{"formula": "Al4Se3S", "sg": "P3m1", "case": "Cd-for-Al substitution (site 2 of 4), +3% biaxial strain in the (0001) plane, 1/16 doping", "xc": "PBE+D3(BJ)", "substitutional energy [eV]": 1.27}
{"formula": "ε-indium(II) selenide", "case": "free-standing 2D crystal, 1 ML", "observed": "InSe (P-6m2): optical gap = 2.84 eV (film, 1 layer, 300 K, photoluminescence)", "xc": "HSE06@PBE", "calculated bandgap energy [eV]": 2.32}
{"formula": "chalcopyrite magnesium silicon nitride(110)", "case": "9.8 Å thick film", "xc": "r²SCAN", "valence band maximum below the vacuum level [eV]": 5.53}
{"formula": "ZnHgSeTe(11-20)", "sg": "P3m1", "case": "6.4 Å thick film", "xc": "GGA-PBEsol", "surface energy σ [J m⁻²]": 0.14}
{"formula": "TaNbCN", "sg": "P3m1", "case": "O substituting for N, under -0.5% of biaxial strain in the (0001) plane, 11.1% O", "xc": "GGA-PBE", "lattice parameter along the a axis [Å]": 3.020, "unit-cell edge length c [Å]": 5.534, "mean distance between the dopant and its 6 nearest neighbours [Å]": 2.288, "ΔV/V (per-atom volumes) [%]": 0.383}
{"formula": "WHfN2", "sg": "P-6m2", "xc": "r²SCAN+rVV10", "density of states within about 0.4 eV of the Fermi energy [states/eV per atom]": 0.157}
{"formula": "CSi3", "sg": "P-4m2", "xc": "LDA", "density of states within about 0.4 eV of the Fermi energy [states/eV per atom]": 0.152}
{"formula": "MoWS2Se2", "sg": "P3m1", "observed": "MoWS2Se2 (alloy, P63/mmc): optical gap = 1.74 eV (nanostructure, UV-Vis absorbance)", "xc": "PBE0@PBE", "calculated largest energy gap near the Fermi level [eV]": 1.364, "calculated energy separation between the highest filled and lowest empty states [eV]": 1.364}